DFT results

RbBa2Nb3O10 (P1) by DD-r2SCANH with spin-orbit coupling => theoretical band gap 4.08 eV
Al1 C4 Ti3 (Immm) by r2SCAN meta-GGA => bulk modulus 236 GPa
Cs1 F11 Sb2 (P21/c) by r2SCAN+rVV10 => bulk modulus 17 GPa
Bi2 Mn2 Te5 (P-3m1) by r2SCAN meta-GGA => theoretical band gap 1.07 eV
Mg1 N2 Zr1 (R-3m) by HSE06 hybrid DFT => theoretical least direct gap 3.21 eV, density 5.24 g/cm³
Ni4Zn3B2 (C2/m) by r2SCAN meta-GGA => theoretical band gap 0.00 eV
Zn(OCN)2 (P-3m1) by r2SCAN+rVV10 => net moment 0.00 μB/atom
Al1 I1 Rb2 S2 (Cmmm) by HSEsol => theoretical least direct gap 4.14 eV, density 2.82 g/cm³, energy above competing phases 52 meV/atom
Cl2 Co2 O1 (Fddd) by r2SCAN meta-GGA => density 4.28 g/cm³, energy above competing phases 129 meV/atom, cohesive energy 3.94 eV/atom
Mn1 N2 Th2 (I4/mmm) by r2SCAN+rVV10 => density 8.25 g/cm³, energy above competing phases 322 meV/atom, cohesive energy 6.27 eV/atom, states at Fermi level 0.13 per eV per atom
Sr3VN3 (P63/m) by DFT (PBEsol) => energy of formation -0.98 eV/atom
Hg1 K2 Sn1 (Cmcm) by HSE06 with spin-orbit coupling => excess of the least direct gap over the band gap by HSE06 with spin-orbit coupling 0.27 eV, narrowing of HSE06's band gap by spin-orbit coupling 0.00 eV
Bi2 F7 Rb1 (R-3m) by r2SCAN meta-GGA => net moment 0.00 μB/atom
Cr1 Mo1 Na2 S4 (P2/c) by r2SCAN meta-GGA => energy of formation -1.13 eV/atom
O7 P4 (P21/c) by r2SCAN+rVV10 => energy of formation -1.81 eV/atom
Bi5 Mn1 Pr3 (P63/mcm) by r2SCAN meta-GGA => volume 29.7 Å³/atom; vs experiment: volume 28.43 Å³/atom (193 K, diffraction)
Al1 Mo1 Si1 (Fdd2) by r2SCAN meta-GGA => bulk modulus 190 GPa
Ba2 Co1 I1 O3 (P4/nmm) by r2SCAN+U+rVV10 => largest atomic moment 2.74 μB, magnetisation 0.00 T, lead of parallel spins over the best other order -154.2 meV per magnetic atom
Ag2 Te1 (Pm-3m) by DFT (PBE) => net moment 0.00 μB/atom
Zr5VSb3 (P63/mcm) by r2SCAN meta-GGA => density 7.57 g/cm³, energy above competing phases 109 meV/atom, cohesive energy 5.11 eV/atom, states at Fermi level 0.73 per eV per atom
Sr2Cu3Au (P6/mmm) by r2SCAN meta-GGA => density 6.79 g/cm³, cohesive energy 3.38 eV/atom, states at Fermi level 0.342 per eV per atom
Mg1 Po1 (F-43m) by r2SCAN+rVV10 => energy of formation -0.73 eV/atom
Ce2 In1 (P63/mmc) by r2SCAN meta-GGA (remark: the magnetic order is undecided) => net moment 0.02 μB/atom
MgTi4N2 (R3m) by r2SCAN meta-GGA => energy of formation -1.18 eV/atom